First-principles data

Experimentally, GaAgSSe (alloy, I-42d) has a band gap of 2.33 eV (nanostructure, UV-vis absorption edge extrapolation). Calculations on the (010) surface plane of GaAgSSe (Cc) (12.3 Å film) with DFT-PBEsol yield a theoretical E_gap of 1.33 eV. In experiments on GeO2 (P3221), the band gap is 6.6 eV (hexagonal, quartz type). With HSEsol, we obtain for α-quartz germania a theoretical E_gap of 5.33 eV. With DFT-PBE, we obtain for RuOs₃P₈ (C2/m) a theoretical E_gap of 0.72 eV. With DFT (LDA), we obtain for In₈NiCuAg₂ (P422) a theoretical E_gap of 0.00 eV. Calculations on a (001) film of ZnPt (about 7 Å thick, with Hg for the outermost Pt) with DFT-PBEsol yield a theoretical E_gap of 0.00 eV. Measurements on TaCuS3 (Pnma) find a band gap of 1.24 eV (photoluminescence). With DFT-PBEsol, we obtain for TaCuS₃ (Pnma) a theoretical E_gap of 0.33 eV. Calculations on a sheet of InSbSeTe2 (R3m) (2 layers) with DFT-PBEsol yield a theoretical E_gap of 0.15 eV. With HSE06@PBE, we obtain for the (112̄0) surface plane of Cd₂MgSeTe₂ (P3m1) (6.8 Å film) a theoretical E_gap of 2.45 eV. With DFT-PBE, we obtain for the (112̄0) surface plane of ordered Ta₀.₅Nb₀.₅C (R3̄m) (9.4 Å film) a theoretical E_gap of 0.00 eV. Calculations on ordered Hf₀.₅Zr₀.₅S₂ (C2/m) with HSE06@PBE yield a theoretical E_gap of 1.65 eV. With DFT (LDA), we obtain for a two-dimensional crystal of ordered W₀.₅Mo₀.₅O₃ (Amm2) (1 layer) (remark: doubtful: the gap is so narrow that the bands may be crossed or inverted) a theoretical E_gap of 0.05 eV. Calculations on WMoTe4 (C2/m) with PBE0@PBE yield a theoretical E_gap of 1.76 eV. When bulk MgSe (zinc blende, F-43m) is measured, the band gap is 4.05 eV (300 K). With PBE+D3(BJ), we obtain for the (11-20) surface of wurtzite MgSe (P63mc) (8.4 Å film) a theoretical E_gap of 2.92 eV. Calculations on a two-dimensional crystal of ordered PtS₀.₅Se₁.₅ (Pm) (2 layers) with rev-vdW-DF2 yield a theoretical E_gap of 0.34 eV. With DFT-r2SCAN, we obtain for a film, in (110) orientation, of CsCl (cesium chloride) (about 8 Å thick, with Rb for the outermost Cs) a theoretical E_gap of 5.12 eV. Experimentally, Ga2O3 (R-3c) has a band gap of 5.1 eV (α, corundum). With DFT-PBEsol, we obtain for alpha-gallium(III) oxide (R3̄c) a theoretical E_gap of 2.70 eV.